formula	symmetry	case	theory	calculated band gap E<sub>g</sub> [eV]	experiment
rhombohedral Ba<sub>24</sub>Nb<sub>15</sub>TeO<sub>64</sub>	R3m	-	HSE06	2.13	-
tetragonal Al<sub>2</sub>SiTe	I-42d	-	an optimally tuned hybrid with spin-orbit coupling	1.55	-
cubic In<sub>4</sub>SnSe<sub>4</sub>	Pa-3	-	HSE06+D3	1.86	band gap 1.6 eV (powder, diffuse reflectance UV-visible spectroscopy)
corundum-type Mg4Ta2O9	P-3c1	start: r²SCAN	GW (G₀W₀@r2SCAN)	6.94	-
rhombohedral ScInSe<sub>2</sub>	R-3m	-	HSEsol	0.36	-
tetragonal Sr<sub>3</sub>Ga<sub>2</sub>O<sub>6</sub>	I4/mmm	-	HSE06	2.90	-
CdSO4	Cmcm	start: r²SCAN	GW (G₀W₀@r2SCAN)	6.28	-
monoclinic LuWO<sub>4</sub>	P2/c	-	r2SCAN+U	1.54	-
monoclinic Hg<sub>11</sub>Cd<sub>12</sub>CoO<sub>24</sub>	C2/m	-	r2SCAN	0.98	-
orthorhombic La<sub>3</sub>GaO<sub>6</sub>	Cmc2<sub>1</sub>	-	DD-RSH-CAM with spin-orbit coupling	6.75	-
orthorhombic LiMnVO<sub>4</sub>	Cmcm	-	HSE06	3.76	-
Zr9W4B	P63/mmc	-	r2SCAN	0.00	-
trigonal Li<sub>3</sub>LaSb<sub>2</sub>	P-3m1	-	r2SCAN	0.46	-
YTa2N4	Cmcm	-	HSE06	0.00	-
hexagonal Mg<sub>7</sub>Cd	P-6m2	-	r2SCAN	0.00	-
PbCa2N	P6_3/mmc	without spin polarization	r2SCAN	0.00	-